First-principles data

orthorhombic NO$_{3}$Br [P2$_{1}$2$_{1}$2$_{1}$, #19]; r2SCAN+rVV10; crystal density: 3.09 g cm⁻³; E$_{compound}$ − E$_{competing}$ phases: 39 meV atom⁻¹; energy of cohesion: 3.08 eV per atom
orthorhombic Mn$_{2}$FeSn$_{3}$ [Cmmm, #65]; DFT-PBE; maximum local magnetic moment: 2.33 μB; spontaneous magnetization: 0.63 T; absolute spin polarisation at the Fermi level: 46 %; energy change from FM to the most stable non-FM ordering: 5 meV per magnetic atom
tetragonal Cs$_{2}$Ni(CN)$_{3}$ [I$\bar{4}$, #82]; DFT (r2SCAN); atomic volume: 29.4 A^3/atom
monoclinic Mn$_{2}$VO$_{4}$ [Cm, #8]; DFT (r2SCAN); net magnetic moment μ: 0.00 μB/atom
BaMgHgAs2 [I-4m2]; r2SCAN+rVV10; crystal density: 6.65 g cm⁻³; E$_{compound}$ − E$_{competing}$ phases: 38 meV atom⁻¹; energy of cohesion: 3.02 eV per atom
monoclinic Th$_{2}$(Te$_{2}$O$_{6}$)(SO$_{4}$)$_{2}$ [P2$_{1}$/c, #14]; DFT (r2SCAN); net magnetic moment μ: 0.00 μB/atom
RbMnAs [P4/nmm]; r2SCAN+rVV10; maximum local magnetic moment: 4.09 μB; spontaneous magnetization: 0.00 T; energy change from FM to the most stable non-FM ordering: -354 meV per magnetic atom [measured: ordered moment 4.05 μB (for Mn, at 10.6 K, by neutron diffraction)]
rhombohedral NaNdS$_{2}$ [R$\bar{3}$m, #166]; r2SCAN+rVV10 (remark: 4f moments left out); net magnetic moment μ: 0.00 μB/atom
triclinic Ba$_{2}$H$_{3}$PO$_{4}$(HPO$_{3}$)$_{2}$ [P1, #1], no spin; DFT (r2SCAN); crystal density: 3.31 g cm⁻³; energy of cohesion: 4.84 eV per atom
GdPtCd [P-62m]; DFT (r2SCAN); crystal density: 11.74 g cm⁻³; E$_{compound}$ − E$_{competing}$ phases: -37 meV atom⁻¹; energy of cohesion: 4.51 eV per atom; D(E$_{F}$): 0.59 per eV per atom
orthorhombic MgNiP [Pnma, #62], no spin; DFT (r2SCAN); crystal density: 4.70 g cm⁻³; energy of cohesion: 3.90 eV per atom; D(E$_{F}$): 0.425 per eV per atom
rhombohedral Ir$_{2}$S$_{3}$ [R$\bar{3}$c, #167]; DFT (r2SCAN); crystal density: 9.74 g cm⁻³; energy of cohesion: 5.13 eV per atom [measured: Ir2S3 (Pbcn): density 10.2 g/cm³, cohesive energy 5.06 eV per atom]
Li2Be5H12 [C2]; DFT-PBE; formation energy per atom: -0.12 eV per atom
rhombohedral ordered K$_{0.5}$Li$_{2.5}$P [R$\bar{3}$m, #166]; DFT (r2SCAN); net magnetic moment μ: 0.00 μB/atom
triclinic CsSn$_{2}$BS$_{6}$ [P1, #1]; hybrid DFT (HSE06); calculated lowest direct bandgap: 3.14 eV
YIr2In [Fm-3m]; DFT (r2SCAN); crystal density: 13.44 g cm⁻³; energy of cohesion: 5.75 eV per atom; D(E$_{F}$): 0.118 per eV per atom
Na2BaFeV2O8 [P-3m1]; r2SCAN+U (remark: the magnetic order is undecided); net magnetic moment μ: 0.29 μB/atom
cubic Rb$_{2}$AgCuF$_{6}$ [Fm$\bar{3}$m, #225]; DFT-PBE; maximum local magnetic moment: 0.86 μB; spontaneous magnetization: 0.00 T; absolute spin polarisation at the Fermi level: 0.0 %; energy change from FM to the most stable non-FM ordering: -65 meV per magnetic atom
orthorhombic Ga$_{2}$ZrF$_{6}$ [Pnnm, #58]; DFT-PBE; calculated lowest direct bandgap: 3.82 eV
rhombohedral Ba$_{2}$Mn$_{3}$As$_{3}$F [R$\bar{3}$m, #166]; r2SCAN+rVV10; crystal density: 5.29 g cm⁻³; E$_{compound}$ − E$_{competing}$ phases: 100 meV atom⁻¹; energy of cohesion: 4.22 eV per atom
triclinic KAgBi$_{2}$O$_{4}$ [P$\bar{1}$, #2]; DFT (r2SCAN); formation energy per atom: -1.13 eV per atom
MgBe2Nb2S6 [Pc]; DFT (r2SCAN); crystal density: 3.77 g cm⁻³; E$_{compound}$ − E$_{competing}$ phases: 24 meV atom⁻¹; energy of cohesion: 4.97 eV per atom
orthorhombic MgBeO$_{2}$ [Pna2$_{1}$, #33]; hybrid DFT (HSE06); calculated lowest direct bandgap: 6.56 eV
SrCa4O5 [R-3m]; DFT (r2SCAN); crystal density: 3.77 g cm⁻³; E$_{compound}$ − E$_{competing}$ phases: 18 meV atom⁻¹; energy of cohesion: 5.59 eV per atom
CaAuGa [Pnma]; DFT-PBE; crystal density: 7.78 g cm⁻³; E$_{compound}$ − E$_{competing}$ phases: -56 meV atom⁻¹; energy of cohesion: 3.24 eV per atom; D(E$_{F}$): 0.45 per eV per atom
orthorhombic CaPr$_{2}$O$_{4}$ [Pbam, #55]; hybrid DFT (HSE06) (remark: 4f levels left out); calculated E$_{g}$: 3.89 eV
PdH [F-43m]; DFT-PBEsol; atomic volume: 9.1 A^3/atom [measured: PdH (Fm-3m): volume 8.12 Å³/atom (diffraction)]
tetragonal NaAgIn$_{2}$Te$_{4}$ [I$\bar{4}$, #82]; Slack's formula on r2SCAN+rVV10's elastic constants; κ$_{L}$ (Slack, 300 K): 0.3 W/m-K
monoclinic Te$_{2}$Se [C2, #5]; hybrid DFT (HSE06); calculated E$_{g}$: 0.87 eV
Cs2FeVBr6 [Fm-3m]; hybrid DFT (HSE06); E$_{g}$ (HSE06): 2.93 eV
CaCd2AsP [P3m1]; HSEsol; atomic volume: 22.6 A^3/atom
cubic NiTi$_{4}$S$_{8}$ [F$\bar{4}$3m, #216]; DFT (r2SCAN); crystal density: 3.52 g cm⁻³; E$_{compound}$ − E$_{competing}$ phases: 13 meV atom⁻¹; energy of cohesion: 5.03 eV per atom; D(E$_{F}$): 0.19 per eV per atom